anatase-type TaNO / r2SCAN+rVV10 / heat of formation: -2.14 eV per atom
orthorhombic Rb₃K₃Hg₃TeSe₂ (Imm2) / DFT-HSE06 / calculated bandgap: 2.48 eV
rhombohedral CdAl₄P₄Te (R3m) / r2SCAN+D4 / heat of formation: -0.60 eV per atom
orthorhombic Lu₂MnNi₃Ge₄ (C222) / DFT-PBEsol / density of electronic states g(E) within roughly 0.4 eV on either side of the Fermi level: 0.626 states/eV per atom / G_VRH: 62.27 GPa / Young's modulus (Voigt–Reuss–Hill average): 162.6 GPa / max. Γ phonon freq. (computed cell): 340.5 1/cm / LuMn₂Ge₂–LuNi₂Ge₂ mixing energy (I4/mmm endmembers as reference): 16.40 meV/atom / Poisson's ratio (Voigt–Reuss–Hill average): 0.306
WAlS4 (C2/m) / PET-MAD-S 1.6 (machine-learned potential) / incompressibility: 58 GPa
tungstenite (tungsten(IV) sulfide) (P6₃/mmc), +2.25% axial strain in the [11-20] direction / rev-vdW-DF2 / V/N: 18.2 Å3/atom; vs experiment: unstrained WS2 (P63/mmc): volume = 17.68 Å³/atom (diffraction)
tetragonal K₂BeGeTe₄ (I-4), (001) in-plane biaxial strain of +2% / DFT-r2SCAN / minimum optical phonon frequency ω_min at the Γ point (imaginary modes negative): 37.71 1/cm / ⟨ε∞⟩: 6.870 / long-wavelength refractive index n∞ averaged over polarisation directions: 2.621
tetragonal InGaAsSb (P4mm), (001) in-plane biaxial strain of -0.75% / HISS+SOC / calculated bandgap: 0.00 eV
hexagonal WZrGe₂ (P-6m2), cell parameters taken from WTiGe₂ / DFT-PBEsol / avg. Fermi velocity vF: 4.239 10⁵ m/s / Drude plasma energy ħω_p averaged over directions: 5.142 eV / basal-plane Drude plasma energy ħω_p: 5.720 eV / ωp ∥ c: 3.728 eV / ρ0λ averaged over transport directions: 12.58 10⁻¹⁶ Ω m² / basal-plane ρλ: 9.868 10⁻¹⁶ Ω m²
monoclinic SnTeS₄ (P2/m) / r2SCAN+rVV10 / heat of formation: -0.28 eV per atom
rhombohedral Zn₂Ga₃AlO₈ (R-3m), (0001) in-plane biaxial strain of -3% / DFT-r2SCAN / ε(0): 9.3
monoclinic RbCdIrBr₄Cl₂ (C2), (100) in-plane biaxial strain of +3.6% / DFT-PBEsol / ⟨ε∞⟩: 3.541 / long-wavelength refractive index n∞ averaged over polarisation directions: 1.882
triclinic BiSbNb₂O₈ (P-1) / DFT-PBEsol (remark: doubtful) / electron band mass: 1.20 m0
monoclinic MnFePt₄Ni₄ (P2/m) / DFT-r2SCAN (remark: not the ground state) / heat of formation: -0.06 eV per atom
TiCr3 (Immm) / DFT (LDA) / density of electronic states g(E) within roughly 0.2 eV on either side of the Fermi level: 0.797 states/eV per atom / avg. Fermi velocity vF: 3.752 10⁵ m/s
Cd2HgMgSe4 (Pmm2) / r2SCAN+D3(BJ)+SOC / heat of formation: -0.79 eV per atom
Ga3AlB3N7 (R3m) / optB88-vdW / calculated bandgap: 2.95 eV
tetragonal Y₂Pd₂PBiO₂ (P4mm) / DFT-HSE06 / heat of formation: -1.92 eV per atom
trigonal SrLuZn₂Si₂ (P-3m1) / DFT (LDA) / heat of formation: -0.54 eV per atom
YZrIn2 (Fm-3m) / HISS / minimum optical phonon frequency ω_min at the Γ point (imaginary modes negative): 117.5 1/cm
Ta4GeSi7 (Pmm2) / HISS / density of electronic states g(E) within roughly 0.4 eV on either side of the Fermi level: 0.216 states/eV per atom
rhombohedral Ga₃Al₂N₃P₂ (R3m) / HISS / V/N: 14.1 Å3/atom
orthorhombic Fr₂CuAgS₄ (Amm2) / DFT-r2SCAN (remark: doubtful) / harmonic average of the effective mass of holes over crystal directions: 1.966 m0
ZnSe (P42/mnm) / GW (G0W0 from HSE06) / calculated bandgap: 3.09 eV; vs experiment: ZnSe (F-43m): band gap = 2.67 eV (300 K, direct)
monoclinic Y₂ScIn₃Se₆ (C2/m) / r2SCAN+SOC / heat of formation: -1.46 eV per atom
PbZnSSe (P63mc), at 2 GPa / DFT (LDA) / V/N: 23.2 Å3/atom
monoclinic wolframite-type cupric tungstate (P2/c), (010) in-plane biaxial strain of +3%, no out-of-plane cell relaxation / DFT-HSE06 (remark: not the ground state; doubtful: two programs disagree under PBEsol) / energy relative to the unstrained structure: 17.15 meV/atom / mean in-plane stress σ∥ (positive = tensile): 7.747 GPa
trigonal HfTi₃Si₂C₆ (P3m1), (0001) in-plane biaxial strain of -1.5% / r2SCAN-L / energy relative to the unstrained structure: 6.244 meV/atom / mean in-plane stress σ∥ (positive = tensile): -5.185 GPa
rhombohedral MgZn₂WO₆ (R3) / DFT (LDA) / calculated bandgap: 2.52 eV
orthorhombic RbSc₂Br₇ (Cmmm) / MS0 / electron band mass: 1.25 m0
monoclinic K₂TlGaSe₆ (Cm) / DFT-r2SCAN / minimum optical phonon frequency ω_min at the Γ point (imaginary modes negative): 21.11 1/cm
Hf2ZrGa3 (Cmmm) / DFT-HSE06 / Debye temperature from elastic constants: 320.8 K